Simulation summary

NiAs-type beryllium selenide
functional: DFT (PBEsol)
atomic volume: 14.5 Å3/atom

IrSbTe in P2₁/c
functional: PET-MAD-S 1.6 (machine-learned potential)
VRH shear modulus G: 67.60 GPa
Young's modulus (Voigt–Reuss–Hill average): 169.3 GPa
VRH Poisson's ratio: 0.252
aggregate compressional wave velocity V_P: 4.419 km/s
polycrystalline shear wave velocity: 2.544 km/s
Debye temperature from elastic wave velocities: 294.1 K

Sn3Zr2SSe9 in P3m1
functional: r²SCANh
computed band-gap energy: 1.04 eV

KSbBr₄ in C2/m
functional: r²SCAN+D3(BJ)
bulk modulus B_0: 14 GPa

Pd₄Te₃SeI₈ in Cm
functional: r²SCAN+D3(BJ)
atomic volume: 30.3 Å3/atom

In₂Au₂Sr in P4/nmm
functional: r²SCAN+SOC
atomic volume: 24.8 Å3/atom
measured: In2Au2Sr (Pnma): volume = 24.10 Å³/atom (273 K, diffraction)

Zn₃BeTe₄ in I4̄2m
functional: DFT (r2SCAN)
atomic volume: 26.8 Å3/atom

Sn₂PbSr₃O₉ in P3̄m1, using the Ba₃PbSn₂O₉ cell parameters
functional: DFT (PBEsol)
near-Fermi-level density of states (DOS, window half-width ≈ 0.4 eV): 0.262 states/eV per atom

Hg₄PbS₂Se₃ in Imm2
functional: WC
remark: doubtful: the gap is so narrow that the bands may be crossed or inverted
computed lowest direct bandgap: 0.119 eV

Bi₂Se₂Te in R3m, (0001) biaxial strain, ε_∥ = +3%, ε_⊥ = 0
functional: r²SCAN+D3(BJ)
elastic strain energy: 16.48 meV per atom
mean in-plane normal stress in the tension-positive convention: 2.713 GPa

Cu₃Se₂ in R32, pressure: 12 GPa
functional: r²SCAN+SOC
atomic volume: 15.0 Å3/atom
measured: Cu3Se2 (P-421m) at ambient pressure: volume = 17.54 Å³/atom (diffraction)

GaYCl₆ in R3̄
functional: DFT (r2SCAN)
VRH shear modulus G: 20.50 GPa
Young's modulus (Voigt–Reuss–Hill average): 49.89 GPa
elastic stiffness c11: 50.63 GPa
elastic stiffness c12: 7.30 GPa
elastic stiffness c13: 22.92 GPa